Simulation summary

We ran r2SCAN on rhombohedral Zn2AuInO4 (R-3m) and found that its electronic dielectric permittivity εel (r2SCAN meta-GGA) is 5.22.

We ran r2SCANh on tetragonal BaTiO3 (P4mm) and found that its volume per atom is 13 A^3/atom. Experimentally, it has a volume of 12.86 Å³/atom (diffraction).